LaYO2Br2 in P4mm; r2SCAN+rVV10; n(La 5d) per atom summed over filled states 1.2; occupied La 5d band centre relative to the VBM -2.30 eV; n(La 4f) per atom summed over filled states 0.2; occupied La 4f band centre relative to the VBM -1.33 eV; n(Y 4d) per atom summed over filled states 1.2; occupied Y 4d band centre relative to the VBM -2.19 eV
Al(OH)2At·2H2O in C2/c; r2SCAN+rVV10; E_above_hull 0.0 meV/atom; mass per unit volume 3.49 g/cc; SOC-corrected formation energy -1.391 eV per atom
BeThN2 in Cmcm; r²SCAN; ΔEf -1.56 eV per atom
KLiN2H4S2O6 in P21; r²SCAN; volume 11.7 Å3/atom [experiment: volume 11.78 Å³/atom (diffraction)]
Ba3Sr2Au4 in C2/m; r²SCAN; real part of the dielectric function at 633 nm -9.1; imaginary dielectric function ε2(633 nm) 8.1
SrMgAg2Al in I-4m2; r²SCAN; average QTAIM atomic volume of Sr 20.6 Å3; average QTAIM atomic volume of Mg 8.0 Å3; average QTAIM atomic volume of Ag 34.2 Å3; average QTAIM atomic volume of Al 19.9 Å3
NiAs-type vanadium monophosphide; r²SCAN; ΔEf -0.92 eV per atom [experiment: formation enthalpy -255.2 kJ/mol (298 K, relative to red phosphorus)]
Fe2MnSi in Fm-3m; r²SCAN; incompressibility 223 GPa